Calculated properties

| Formula | Space group | System | Method | Remark | Result | measured |
|---|---|---|---|---|---|---|
| Heusler FeCo2Ge | - | Si_Co, 1 out of 16 | PBEsol+DMFT | - | maximum long-time d-shell magnetic moment in the paramagnetic phase 2.551 μ_B; largest instantaneous d-shell moment m_inst 2.741 μ_B | - |
| BaMn2PAs | I4mm | - | MACE-MPA-0 (machine-learned potential) | without LO-TO splitting | top zone-centre optical mode 327 cm-1 | - |
| Ir4Ni5(110) slab | I4/mmm | 11.0-Å-thick slab | HSE03 | - | WF 5.2 eV | - |
| Ti8GaC4 | I4/m | Zr substituting for Ti (site 2 of 2), 6.25% Zr | DFT (LDA) | - | DOS near EF (about ±0.4 eV) 0.626 states/eV per atom | - |
| WTiSiC3 | P3m1 | - | DFT-r2SCAN | - | formation enthalpy 0.0 eV atom⁻¹ | - |
| Mo3Co3Al2 | R32 | (10-10) surface, 8.0 Å film | optB88-vdW | - | DOS near EF (about ±0.2 eV) 1.091 states/eV per atom | - |
| rock-salt indium nitride | Fm-3m | - | vdW-DF3-opt2 | - | bulk modulus 168 GPa | bulk modulus 170 GPa |
| Li2TeI6 | - | Sb substituting for Te in a sheet, 1 in 7 | DFT-r2SCAN | - | valence band maximum below the vacuum level 6.3 eV | - |
| Sc4Pd2CuIn | R-3m | - | DFT-HSE06 | - | theoretical band-gap energy 0.0 eV | - |
| Ti3Mo13 | Amm2 | - | DFT-r2SCAN | - | DOS near EF (about ±0.4 eV) 0.607 states/eV per atom | - |
| BaRhPtIn2 | P4/nmm | Va_Pt^×, pure-element reservoirs, 30-atom supercell | DFT (LDA) | doubtful: it includes the strain energy of another functional's geometry | E_f 1.6 eV | - |
| ScNb2O6 | P21/c | - | DFT-r2SCAN | - | DOS near EF (about ±0.4 eV) 0.391 states/eV per atom | - |
| RhPt2Cu2Ni3 | C2/m | - | MACE-MPA-0 (machine-learned potential) | - | polycrystalline shear modulus in the Voigt-Reuss-Hill approximation 81.99 GPa; Young's modulus (Voigt–Reuss–Hill average) 216.4 GPa; maximum phonon frequency at Γ (simulation cell) 252.9 cm-1; ΔE_mix vs. I4/mmm RhPt2Cu5 and I4/mmm RhPt2Ni5 3.774 meV atom⁻¹; Hill-averaged Poisson ratio 0.320; longitudinal wave velocity of the polycrystalline aggregate 4.912 km/s | - |
| Mn5Ge(100) slab | Cmmm | 5.6-Å-thick slab | DFT-HSE06 | - | DOS near EF (about ±0.2 eV) 0.320 states/eV per atom; electron spin polarization in an energy window around EF -17.22 %; max. atomic spin moment ms 4.123 μ_B | - |
| perovskite LuGaO3(100) slab | - | 8.3-Å-thick slab | HISS | - | valence band maximum below the vacuum level 7.8 eV | - |
| PdNiCuIn2(11-20) slab | P3m1 | 8.6-Å-thick slab | DFT-HSE06 | - | theoretical band-gap energy 0.0 eV | - |